Calculated properties

compound & space group & case & measured & functional & calculated bandgap [eV] \\
\hline
3R-WS2 & R3m & +6.75% shear strain between [11-20] and [0001] & unstrained WS2 (3R, R3m): optical gap 2.07 eV & HSE06+D3 & 1.69 \\
Pb2SeTe & R-3m & - & PbSe0.5Te0.5 (alloy, Fm-3m): band gap 0.3 eV (300 K, optical gap) & AK13 & 1.51 \\